DFT (PBEsol) run on Tl2Co (space group Fddd) finished: E_form = 0.31 eV per atom
r2SCAN meta-GGA run on Zn4PbTe5 (space group R-3m), at 2 GPa (remark: doubtful) finished: DOS within ~0.2 eV of EF = 0.229 states/eV per atom
DFT (PBEsol) run on GaZn2Cu5 (space group I4/mmm), +3.6% uniaxial strain along [110] finished: DOS within ~0.2 eV of EF = 0.271 states/eV per atom, energy relative to the unstrained structure = 2.329 meV/atom, uniaxial stress (+ tensile, − compressive) = 1.674 GPa
rev-vdW-DF2 run on ordered W0.75Mo0.25SeTe (space group Cm), +2% uniaxial strain along [100], other dimensions held (remark: doubtful) finished: mh* (harmonic average over directions) = 0.592 m₀
HSE06 hybrid DFT run on BaSrSc4O8 (space group P-31m) finished: average volume per atom = 16.7 Å³ per atom
HSE06 hybrid DFT run on CdAl4Sb4Se (space group R3m), +2.4% uniaxial strain along [11-20] finished: average transverse strain = -0.624 %
r2SCAN meta-GGA run on Cu2BiSbS2Cl4 (space group Amm2) finished: E_form = -0.68 eV per atom
HISS run on Pd2Rh7Ni (space group C2) finished: computed VBM–CBM gap = 0.00 eV
HSE06+D3(BJ) run on Bi2Te3-type indium(III) telluride (space group R-3m) (remark: doubtful: it includes the strain energy of another functional's geometry) finished: E_form = -0.32 eV per atom [observed: In2Te3 (F-43m): formation enthalpy -47.4 kcal/mol (298 K, combustion calorimetry)]
DFT (PBEsol) run on Ag2SrSiO3Se (space group P1) (remark: doubtful: it relaxed to a cell whose proportions differ from the given one's by over 8%) finished: average volume per atom = 16.8 Å³ per atom
r2SCAN meta-GGA run on Cu7Co (space group P2/m), on the lattice of AgCu7 finished: DOS within ~0.2 eV of EF = 0.362 states/eV per atom, near-EF spin polarization = -25.31 %, maximum local spin moment = 1.853 Bohr magnetons
MS0 run on L12 Co3Ta finished: average volume per atom = 11.5 Å³ per atom [observed: volume 12.36 Å³/atom (diffraction)]